Simulation summary

1. BaBe3O4H (space group Pmn21): GW (G0W0 from r²SCAN) computed band gap 6.95 eV
2. Cu2BeSiSe4 (space group I-42m): HSE06 hybrid DFT computed band gap 1.71 eV
3. Chevrel-phase LaMo6Se8: r2SCAN meta-GGA computed band gap 0.00 eV; vs observed: band gap = 0 eV (Chevrel phase, a metal, no gap)
4. Ag3PS4 (space group Pmn2_1): HSE06 hybrid DFT computed band gap 2.25 eV; vs observed: optical gap = 2.43 eV (at room temperature, by diffuse reflectance)
5. La3BiO4I4 (space group P4mm): HSE06 hybrid DFT computed band gap 3.45 eV
6. CdZnTe2 (space group I-42d): HSE06 hybrid DFT computed band gap 1.81 eV
7. Na3Dy5Cl18 (space group Pm): r2SCAN meta-GGA (remark: 4f levels left out) computed band gap 4.02 eV
8. K2Na2Mg3H10 (space group I4/mmm): r2SCAN meta-GGA computed band gap 3.45 eV
9. Na3ErCl6 (space group P-3c1): r²SCAN+rVV10 (remark: 4f levels left out) computed band gap 6.03 eV
10. PoO2 (space group Fm-3m): r2SCAN meta-GGA computed band gap 1.95 eV
11. PaC (space group P6_3/mmc): r²SCAN+rVV10 computed band gap 0.00 eV
12. MgNi2In2Sn (space group R3m): r2SCAN meta-GGA computed band gap 0.00 eV
13. Tl2CdCl4 (space group Fd-3m): HSE06 hybrid DFT computed band gap 3.12 eV
14. RbLuZnTe3 (space group Cmcm): HSE06 hybrid DFT computed band gap 2.08 eV
15. Ba2MgPoO6 (space group Fm-3m): HSE06 hybrid DFT computed band gap 2.08 eV
16. Mo3TcC4 (space group P-6m2): r2SCAN meta-GGA computed band gap 0.00 eV
17. Dy2MoSiO8 (space group I-4m2): HSE06 hybrid DFT (remark: 4f levels left out) computed band gap 3.20 eV
18. Lu2PoO2 (space group I4/mmm): HSE06 hybrid DFT computed band gap 0.81 eV
19. LuOCl (space group P4/nmm): r2SCAN meta-GGA computed band gap 5.11 eV
20. Sr3O(CO4) (space group Pnma): HSE06 hybrid DFT computed band gap 6.39 eV
21. YPd2Al3 (space group P6/mmm): r2SCAN meta-GGA computed band gap 0.00 eV
22. ZnGe3AsF (space group Imma): HSE06 hybrid DFT computed band gap 0.38 eV
23. Zn2TeSe (space group P-4m2): HSE06 hybrid DFT computed band gap 1.97 eV; vs observed: ZnSe0.5Te0.5 (alloy, F-43m): band gap = 2.3 eV
24. CsNa3BaO3 (space group Imm2): r2SCAN meta-GGA computed band gap 2.17 eV